Simulation summary

## ordered In1.5Ga0.5O3 in Ia-3, No. 206, Li interstitial
the study of a defect (r²SCAN, against HSE06's band edges) results
defect's formation energy in mid-gap, under the growth that favours it: 0.02 eV
interstitial's formation energy in mid-gap, from its element: -2.42 eV

## In2SbSe in I4_1/amd, No. 141
DFT-r2SCAN results
volume: 26.5 Å³ per atom

## chalcopyrite BeGeP2
DFT-r2SCAN results
static permittivity that screens a point charge: 10.7

## (01-18) GaSnO2 surface in R-3m, No. 166
DFT-r2SCAN results
surface energy: 0.43 J/m²

## Na4WO5 in P-1, No. 2
DFT-HSE06 results
calculated least direct gap: 5.06 eV

## Ti3MoIr2 in Cmmm, No. 65
DFT-r2SCAN results
density: 11.54 g/cm³
energy above competing phases: -9 meV/atom
cohesive energy: 6.45 eV/atom
states at Fermi level: 0.37 per eV per atom

## Mg2Ga2SeS4 in P-3m1, Sn on Ga's site
the study of a defect in HSE06 (on r²SCAN+rVV10's structures) results
defect's donor level by HSE06, below the conduction-band bottom: 0.72 eV
defect's acceptor level by HSE06, above the valence-band top: 0.76 eV
defect's deepest level by HSE06, from the nearer band edge: 0.62 eV

## In2S5 in C2/m, No. 12
r²SCAN+rVV10 results
formation energy: -0.36 eV per atom

## Y2Zr2N3 in R-3m, No. 166
DFT-r2SCAN results
mean surface energy of the equilibrium shape: 1.22 J/m²
share of the equilibrium shape on its main form of face: 97 %
flatness of the equilibrium shape: 1
elongation of the equilibrium shape: 1.12
sphericity of the equilibrium shape: 0.81
formation energy of a 5 nm particle: -1.490 eV per atom

## BaPtAs2 in Cmcm, (010) surface, slab: large
the study of adsorption in HSE06 (starting from r²SCAN's structures) results
adsorption energy of S by HSE06: -0.079 eV

## ordered GaSb0.25P0.75 in Amm2, No. 38
the study of doping limits (r²SCAN+rVV10, against HSE06's band edges) results
n-type doping limit below the conduction-band bottom: -0.26 eV
p-type doping limit above the valence-band top: -1.15 eV
lower doping limit: -1.15 eV

## Zr4C3 in C2/m, No. 12
DFT-r2SCAN results
magnetic moment: 0.00 μB per atom

## (1 0 0) YTh3As4 surface in Pm-3m, No. 221
the study of adsorption in HSE06+D4 (starting from r²SCAN's structures) results
adsorption energy of H by HSE06+D4: 0.04 eV
adsorption energy of N by HSE06+D4: -0.38 eV
adsorption energy of H less that of N by HSE06+D4: 0.41 eV

## MoGa2 in Fddd, No. 70
DFT-r2SCAN results
density: 8.61 g/cm³
energy above competing phases: 84 meV/atom
cohesive energy: 3.87 eV/atom
states at Fermi level: 0.41 per eV per atom

## AgTaN2 in I-42d, (112) surface
DFT-r2SCAN results
surface energy: 1.57 J/m²

## MnCoAl2 in P4/mmm, (110) surface
DFT-r2SCAN results
surface energy: 1.98 J/m²

## Sr2Bi2S5 in P-3m1, No. 164
DFT-HSE06 results
calculated least direct gap: 1.98 eV
calculated band gap with spin-orbit coupling: 1.39 eV

## ZrFe4Al in F-43m
DFT-r2SCAN results
density: 6.96 g/cm³
energy above competing phases: 38 meV/atom
cohesive energy: 4.84 eV/atom
states at Fermi level: 0.72 per eV per atom

## Mg2HgTe3 in Cc, interstitial Cl
the study of a defect (r²SCAN+rVV10, against HSE06's band edges) results
defect's formation energy in mid-gap, under the growth that favours it: 1.54 eV
interstitial's formation energy in mid-gap, from its element: -0.82 eV

## SrCuO2 in Cmcm, No. 63
r²SCAN+U results
calculated band gap: 1.81 eV
observed: optical gap 1.42 eV (roughly, for light polarised along the Cu–O chains, at 300 K, by optical absorption and photoreflectance, on a single crystal)

## PdAsSe in P2_13, No. 198
DFT-r2SCAN results
volume: 19.3 Å³ per atom
observed: volume 18.87 Å³/atom (diffraction)

## La5AuTe4 in I4/m, No. 87
r²SCAN+rVV10 results
magnetic moment: 0.00 μB per atom

## NbV2O6 in P1, No. 1
r²SCAN+U results
magnetic moment: 0.00 μB per atom

## Sc2Co3Al in R-3m, No. 166
r²SCAN+rVV10 results
volume: 14.5 Å³ per atom

## (1 1 1) TiPt12In3 surface in Im-3m, No. 229
DFT-r2SCAN results
work function: 5.07 eV

## Ba7CaW8O32 in I-4, No. 82
B3LYP results
calculated band gap: 6.52 eV

## PbCeV2O8 in I-4, No. 82
r²SCAN+U results
magnetic moment: 0.00 μB per atom

## Ca4Hf4O11 in Pm, No. 6
DFT-HSE06 results
calculated least direct gap: 1.52 eV
calculated band gap with spin-orbit coupling: 1.52 eV

## PbThN in P4/nmm, No. 129
DFT-HSE06 results
magnetic moment: 0.00 μB per atom

## CdIn2GeSb4 in I-42m, No. 121
HSE06+D3 results
calculated band gap: 0.46 eV

## wurtzite AlN in P63mc
HSE06 with spin-orbit coupling where it matters, averaged at 300 K, over all directions results
mean hole mass in HSE06: 0.95 mₑ

## Rh2Cd2B in Cmcm
DFT-r2SCAN results
volume: 14.4 Å³ per atom